{"compound": "Ca3SiO5", "space_group": "P63mc, hexagonal", "system": "neutral oxygen vacancy defect (site 3 of 3), 36-atom simulation cell, with respect to the elemental phases", "method": "r2SCAN+D3(BJ)-ATM", "E_form [eV]": 6.30}
{"compound": "TiTaNbMn3", "space_group": "I4/mmm, tetragonal", "method": "GAM", "remark": "doubtful: it includes the strain energy of another functional's geometry", "ΔH_mix relative to TiNb2Mn3 (P4/mmm) and TiTa2Mn3 (P4/mmm) [meV/atom]": 1.416}
{"compound": "alpha-Zn3P2", "system": "substitutional tellurium on the zinc site (site 2 of 3), 1 of 24 replaced", "method": "DFT-HSE06", "calculated largest gap near EF [eV]": 0.914, "calculated ε(lowest unoccupied) − ε(highest occupied) [eV]": 0.914, "experiment": "undoped Zn3P2 (P42/nmc): band gap 1.5 eV"}
{"compound": "Ti2N2S", "space_group": "Cmc21, orthorhombic", "method": "DFT (LDA)", "orientationally averaged effective hole mass (harmonic average) [m₀]": 1.392}
{"compound": "KAgSe", "space_group": "P4/nmm", "system": "(100) surface, 13.3 Å film", "method": "DFT-PBEsol", "surface energy σ [J m⁻²]": 0.37}
{"compound": "ZrSn2PtSe8", "space_group": "C2", "system": "sheet, 1 layer", "method": "BEEF-vdW", "IP [eV]": 6.07}
{"compound": "Nb6Si5", "space_group": "C2/c, monoclinic", "system": "neutral niobium vacancy defect (5-fold site), Si-rich case, periodic cell with 44 atoms", "method": "PET-OMat-S (machine-learned potential)", "E_form [eV]": 1.21}
{"compound": "Li2SrSiO4", "space_group": "I-42m, tetragonal", "system": "neutral native oxygen interstitial, 32-atom supercell", "method": "DD-r2SCANH", "calculated largest gap near EF [eV]": 8.763, "calculated ε(lowest unoccupied) − ε(highest occupied) [eV]": 8.763}
{"compound": "L10 AuCu", "system": "substitutional antimony on the copper site, 1 of 16 replaced", "method": "PET-OMAD-S (machine-learned potential)", "substitution energy [eV]": 0.88}
{"compound": "PtGaGe", "space_group": "F-43m, cubic", "method": "DFT-PBEsol", "average DOS within approximately ±0.2 eV of the Fermi level [states/eV per atom]": 0.331, "mean Fermi velocity ⟨vF⟩ [10⁵ m/s]": 9.197, "G_VRH [GPa]": 25.26, "modulus of elasticity (Hill average) [GPa]": 71.21, "elastic stiffness coefficient c11 [GPa]": 157.3, "elastic stiffness coefficient c12 [GPa]": 118.0}
{"compound": "Ag3GaBi3S8", "space_group": "R-3m", "method": "r2SCAN-L", "average DOS within approximately ±0.4 eV of the Fermi level [states/eV per atom]": 0.302}
{"compound": "RuIr3", "space_group": "Pm-3m, cubic", "system": "(111) facet, film 4.4 angstroms in thickness", "method": "DFT-r2SCAN", "average nearest-neighbor distance [angstrom]": 2.600, "film thickness t from the outermost nuclear positions [angstrom]": 2.098, "separation of the closest pair of atoms [angstrom]": 2.600}
{"compound": "HfNbO4", "space_group": "P-421m, tetragonal", "system": "neutral oxygen vacancy defect (next to 2 Hf and 1 Nb), 24-atom simulation cell, with respect to the elemental phases", "method": "DFT-HSE06", "remark": "doubtful: it includes the strain energy of another functional's geometry", "E_form [eV]": 5.76}
{"compound": "MnNi2Cu", "space_group": "I4/mmm, tetragonal", "system": "(100) facet, film 3.6 angstroms in thickness", "method": "DFT-HSE06", "calculated Eg [eV]": 0.00}
{"compound": "Zr2In9", "space_group": "P-3m1", "system": "Nb substituting for Zr, 1 in 6", "method": "DFT-HSE06", "substitution energy [eV]": 1.40}
{"compound": "LaRh4Ge2", "space_group": "P42/mnm, tetragonal", "method": "DFT-r2SCAN", "cell length a [angstrom]": 7.793, "c-axis lattice parameter [angstrom]": 3.873, "density [g cm⁻³]": 9.824, "average nearest-neighbor distance [angstrom]": 2.593, "separation of the closest pair of atoms [angstrom]": 2.523}
{"compound": "Sr2Ca", "space_group": "I4/mmm, tetragonal", "system": "(110) facet, film 8.7 angstroms in thickness", "method": "r2SCAN+D4", "surface energy σ [J m⁻²]": 0.41}
{"compound": "FeCoNi4S8", "space_group": "I-4m2, tetragonal", "system": "neutral sulfur vacancy defect (next to 1 Fe and 3 Ni), 28-atom supercell", "method": "DFT-PBEsol", "average DOS within approximately ±0.4 eV of the Fermi level [states/eV per atom]": 0.565, "spin polarisation near the Fermi level [%]": -12.70, "total spin magnetic moment of the cell [μ_B]": 2.095, "maximum site-projected spin moment [μ_B]": 2.176}
{"compound": "CaPdNiP2", "space_group": "I-4m2, tetragonal", "method": "DFT-PBEsol", "remark": "without LO-TO splitting", "highest-frequency Γ mode without LO–TO splitting [1/cm]": 415}
{"compound": "1T-PtSe2", "space_group": "P-3m1", "system": "Fe substituting for Pt, 1 in 9", "method": "rSCAN", "remark": "doubtful: it includes the strain energy of another functional's geometry", "substitution energy [eV]": 0.79}
{"compound": "Cs2ZnSnTe4", "space_group": "I-42m, tetragonal", "system": "(100) facet, film 13.5 angstroms in thickness", "method": "DFT-PBEsol", "calculated lowest direct bandgap [eV]": 1.083}
{"compound": "Ti3C2N", "space_group": "Immm, orthorhombic", "system": "(010) facet, film 8.5 angstroms in thickness", "method": "DFT-r2SCAN", "surface energy σ [J m⁻²]": 1.62}
{"compound": "UO2", "space_group": "Fm-3m, cubic", "method": "PBEsol+U+SOC", "maximum site-projected spin moment [μ_B]": 1.599, "maximum absolute m_orb over all atomic sites [μ_B]": 1.748, "experiment": "ordered moment 1.74 μB (fluorite, for U, 5 K)"}
{"compound": "InGaBi2", "space_group": "C2/m", "system": "(110) surface, 12.8 Å film", "method": "mBEEF", "remark": "doubtful", "average DOS within approximately ±0.2 eV of the Fermi level [states/eV per atom]": 0.391}
{"compound": "WSSe", "space_group": "Pnnm, orthorhombic", "system": "2D form, layer number N = 1", "method": "rev-vdW-DF2", "orientationally averaged effective hole mass (harmonic average) [m₀]": 0.441}
{"compound": "Zr2Sn", "space_group": "Pnma, orthorhombic", "system": "(001) facet, film 4.6 angstroms in thickness", "method": "DFT (LDA)", "calculated Eg [eV]": 0.00}
{"compound": "Pt5InBi", "space_group": "P4/mmm, tetragonal", "method": "DFT-r2SCAN", "cell length a [angstrom]": 4.022, "c-axis lattice parameter [angstrom]": 7.862}
{"compound": "PbSnSSe", "space_group": "Cm, monoclinic", "system": "(010) facet, film 12.6 angstroms in thickness", "method": "DFT-HSE06", "average nearest-neighbor distance [angstrom]": 2.683, "film thickness t from the outermost nuclear positions [angstrom]": 10.77, "separation of the closest pair of atoms [angstrom]": 2.602}
{"compound": "InGa4P5", "space_group": "I-4m2, tetragonal", "method": "DFT-HSE06", "formation enthalpy [eV atom⁻¹]": -0.46}
{"compound": "Ca6Sn2O", "space_group": "P-3m1, trigonal", "method": "DFT-PBEsol", "elastic stiffness coefficient c44 [GPa]": 20.45, "ν (Hill average)": 0.218, "longitudinal wave speed cL in a polycrystal [km s⁻¹]": 4.709, "transverse elastic wave velocity in the polycrystal [km s⁻¹]": 2.828, "Debye temperature (elastic) [K]": 316.0}
{"compound": "SnGe7Si4", "space_group": "Pm, monoclinic", "system": "neutral hydrogen interstitial, 24-atom simulation cell, with respect to the elemental phases", "method": "SevenNet-0 (machine-learned potential)", "E_form [eV]": 0.78}
{"compound": "Cd4Hg3S6Se", "space_group": "R3m, rhombohedral", "system": "neutral sulfur vacancy defect (site 1 of 6), 42-atom simulation cell, with respect to the elemental phases", "method": "DFT-r2SCAN", "E_form [eV]": 3.07}